Crystal	Space group	System	Method	Remark	Result	observed
Hf1 Se2 Sn1 Te2	#156	point defect Sb(Te) (next to 3 Hf), 1 out of 8	r2SCAN+D3(BJ)	-	lattice constant a 3.887 Å; unit-cell edge length c 13.03 Å; average distance from the dopant site to its 3 nearest neighbors 2.933 Å; change in average atomic volume -1.308 %	-
Co7Pd3	P-6m2	Fe substituting for Co (site 3 of 4), 4.76% Fe	r²SCAN	-	lattice constant a 2.608 Å; unit-cell edge length c 20.76 Å; average distance from the dopant site to its 12 nearest neighbors 2.630 Å; change in average atomic volume 0.508 %	-
Au1 Ca1 Ge1 Y1	#216	-	r²SCAN	-	lattice constant a 7.184 Å; calculated density 7.141 g/cm³; mean nearest-neighbour (NN) spacing 3.111 Å; shortest nearest-neighbor distance 3.111 Å	-
Al4 Cu1 La2 Rh3	#115	point defect Pt(Rh) (4-fold site), 1 out of 12	r²SCAN	-	lattice constant a 4.290 Å; unit-cell edge length c 10.27 Å; average distance from the dopant site to its 4 nearest neighbors 2.486 Å; change in average atomic volume 0.281 %	-
Fe5 Mn1 Pd1 Pt1	#38	point defect Ni(Pt), 1 out of 4	GGA-PBEsol	-	lattice constant a 3.038 Å; lattice parameter b 8.140 Å; unit-cell edge length c 8.055 Å; average distance from the dopant site to its 14 nearest neighbors 2.662 Å; change in average atomic volume -1.412 %	-
HfMo2O8	-	sheet	r²SCAN	-	lattice constant a 5.862 Å; vertical distance between the top and bottom atoms 6.912 Å	-
Hf4ZrS2Se8	P3m1	Ta substituting for Hf (site 4 of 4), 1 in 12	r2SCAN+D3(BJ)	-	lattice constant a 3.714 Å; unit-cell edge length c 30.67 Å; average distance from the dopant site to its 6 nearest neighbors 2.611 Å; change in average atomic volume -1.031 %	-
As1 Ba1 O5 Pd1	#15	point defect Te(As), 1 out of 4	r²SCAN	-	lattice constant a 7.672 Å; lattice parameter b 9.714 Å; unit-cell edge length c 7.011 Å; average distance from the dopant site to its 4 nearest neighbors 1.828 Å; change in average atomic volume 2.551 %	-
Ruddlesden-Popper Ba2SnO4	I4/mmm	Hf substituting for Sn, 1 in 5	r²SCAN	-	lattice constant a 4.156 Å; unit-cell edge length c 13.36 Å; average distance from the dopant site to its 6 nearest neighbors 2.084 Å; change in average atomic volume 0.249 %	-
Ca3 Ga8 Ni3	#2	-	r²SCAN	-	lattice constant a 4.303 Å; lattice parameter b 7.981 Å; unit-cell edge length c 8.138 Å	-
Hf6 Ir5 Rh1	#2	-	r²SCAN	-	lattice constant a 4.368 Å; lattice parameter b 6.476 Å; unit-cell edge length c 8.030 Å	-
Pb4 S3 Te1	#65	-	r²SCAN	-	lattice constant a 8.649 Å; lattice parameter b 12.25 Å; unit-cell edge length c 4.331 Å	-
Mg1 Zr2	-	thin (10-11)-oriented layer, ~14 Å thick	GGA-PBEsol	-	lattice constant a 3.189 Å; lattice parameter b 7.936 Å; mean nearest-neighbour (NN) spacing 3.035 Å; vertical distance between the top and bottom atoms 11.53 Å	-
trirhenium nonachloride	#166	point defect S(Cl) (site 3 of 3), 1 out of 18	r2SCAN+rVV10	-	lattice constant a 10.24 Å; unit-cell edge length c 19.86 Å; average distance from the dopant site to its 2 nearest neighbors 2.303 Å; change in average atomic volume -1.304 %	-
C1 Hf2 Mg1	#194	-	r²SCAN	-	lattice constant a 3.278 Å; unit-cell edge length c 15.65 Å	-
face-centered cubic nickel	-	-	GGA-PBEsol	-	lattice constant a 3.461 Å; calculated density 9.401 g/cm³; mean nearest-neighbour (NN) spacing 2.448 Å; shortest nearest-neighbor distance 2.448 Å	a = 3.524 Å (face-centered cubic, 300 K), density = 8.9 g/cm³ (cubic, 293 K)
Au2Ag	I4/mmm	Pt substituting for Ag, 1 in 9	r²SCAN	-	lattice constant a 2.896 Å; unit-cell edge length c 12.38 Å; average distance from the dopant site to its 12 nearest neighbors 2.887 Å; change in average atomic volume -0.684 %	-
Al1 Ce3 N1	#221	-	GGA-PBEsol	-	lattice constant a 4.790 Å	a = 5.008 Å (cubic, nitrogen-deficient)
Be1 Cu2 Ge1 Se4	#121	point defect P(Se), 1 out of 16	r²SCAN	-	lattice constant a 5.350 Å; unit-cell edge length c 11.24 Å; average distance from the dopant site to its 4 nearest neighbors 2.220 Å; change in average atomic volume -0.967 %	-
BaSrGa6In2	P4mm	-	r²SCAN	-	lattice constant a 4.628 Å; unit-cell edge length c 11.15 Å; calculated density 6.071 g/cm³; mean nearest-neighbour (NN) spacing 2.843 Å; average distance from In to its 5 nearest neighbors 2.770 Å	-
Ag1 Hg1 Rb1 Te2	#12	-	r²SCAN	-	lattice constant a 14.48 Å; lattice parameter b 4.678 Å; unit-cell edge length c 10.77 Å; calculated density 6.021 g/cm³; mean nearest-neighbour (NN) spacing 2.954 Å; angle between the a and c axes of the conventional cell 101.0 deg	-
Ga3 P1 Sb2	#146	point defect Ge(Ga) (site 3 of 4), 1 out of 24	r²SCAN	-	lattice constant a 7.226 Å; unit-cell edge length c 20.59 Å; average distance from the dopant site to its 4 nearest neighbors 2.581 Å; change in average atomic volume 0.513 %	-
Fe2 Mn1 Si1	#225	point defect Mg(Si), 1 out of 8	r²SCAN	doubtful	lattice constant a 5.586 Å; average distance from the dopant site to its 8 nearest neighbors 2.532 Å; change in average atomic volume 2.084 %	-
Ag1 Ga4 Ge3 Sr2	#21	-	r²SCAN	-	lattice constant a 6.460 Å; lattice parameter b 6.547 Å; unit-cell edge length c 10.28 Å	-